With PET-OMat-S+D3(BJ) (machine-learned potential), we obtain for 1T-tin(IV) selenide (P-3m1) a mean atomic volume of 26 Å³ per atom. In experiments on SnSe2 (P-3m1), the volume is 25.74 Å³/atom (diffraction).